Computed values

According to DFT (LDA), body-centered cubic lanthanum (pressure: 4 GPa) has a volume of 29.9 Å3/atom. When La (Fm-3m) at ambient pressure is measured, the volume is 37.13 Å³/atom (diffraction).

At the vdW-DF-cx level, willemite-II silicon nitride shows a volume of 9.8 Å3/atom. When Si3N4 (P63/m) is measured, the volume is 10.39 Å³/atom (200 K, diffraction).

At the DFT (PBEsol) level, LiCuO (No. 63) shows a volume of 12.3 Å3/atom. When LiCuO (I4/mmm) is measured, the volume is 11.50 Å³/atom (diffraction).

According to PBE+D3(BJ), BiVSe4 (No. 187) has a volume of 23.0 Å3/atom.

At the DFT (PBEsol) level, AgF (Pm-3m) (-1% biaxial strain in the (001) plane) shows a volume of 12.8 Å3/atom. In the lab, unstrained AgF (Fm-3m) shows a volume of 14.89 Å³/atom (diffraction).

According to CHGNet 0.3.0 (machine-learned potential), Na2CrFeF6 (No. 12) (-2% biaxial strain parallel to (001)) has a volume of 12.1 Å3/atom.

At the DFT (PBE) level, ordered WGe0.2Si1.8 (No. 42) shows a volume of 13.9 Å3/atom.

According to GFN1-xTB (tight binding), Ge5Si7 (Pmm2) has a volume of 22.9 Å3/atom.

At the DFT (PBEsol) level, Fe5Pt3Ni2 (P4/mmm) (-3% biaxial strain in the (100) plane) shows a volume of 12.0 Å3/atom.

At the PET-OMat-S (machine-learned potential) level, Cu2ZnTiS4 (I-4) shows a volume of 19.2 Å3/atom.

According to PET-OMAD-S (machine-learned potential), RuTiCN (No. 186) (pressure: 4 GPa) has a volume of 9.8 Å3/atom.

At the DFT (PBE) level, Mo4GaTe8 (No. 216) (-1% biaxial strain parallel to (001)) shows a volume of 25.1 Å3/atom.

According to PET-OMat-S (machine-learned potential), InGaAlP3 (No. 156) (-1% biaxial strain parallel to (10-10)) has a volume of 22.3 Å3/atom.

According to PET-MAD-S 1.6 (machine-learned potential), calcite-type aluminum orthoborate has a volume of 7.9 Å3/atom. Experiment gives AlBO3 (R-3c) a volume of 7.91 Å³/atom (diffraction).

According to SevenNet-0 (machine-learned potential), lithium gallate (No. 33) has a volume of 11.2 Å3/atom. As measured, it has a volume of 10.75 Å³/atom (diffraction).

According to MACE-MPA-0 (machine-learned potential), Ba2CdGeO5 (No. 25) (pressure: 12 GPa) has a volume of 15.5 Å3/atom.

According to DFT (LDA), Sn2SiC (No. 160) has a volume of 20.5 Å3/atom.

According to PET-MAD-S 1.6 (machine-learned potential), CsCl-type ruthenium monosilicide (pressure: 12 GPa) has a volume of 11.8 Å3/atom.

At the DFT (PBEsol) level, YAl3O6 (No. 146) shows a volume of 9.6 Å3/atom.

According to DFT (PBEsol), M'-dysprosium tantalate (uniaxially strained by -1% along [010]) (remark: not the ground state) has a volume of 12.1 Å3/atom. Experimentally, unstrained DyTaO4 (P2/c) has a volume of 12.36 Å³/atom (diffraction).

At the PET-OMat-S (machine-learned potential) level, InGaS3 (No. 12) shows a volume of 22.6 Å3/atom.

According to MACE-MPA-0 (machine-learned potential), Ba2BiNbO6 (No. 123) has a volume of 16.4 Å3/atom.

According to PET-MAD-S 1.6 (machine-learned potential), indium arsenide (No. 123) has a volume of 23.9 Å3/atom. In experiments on InAs (F-43m), the volume is 27.79 Å³/atom (diffraction).

According to DFT (PBE), ordered NbAs0.5P0.5 (No. 44) has a volume of 16.9 Å3/atom.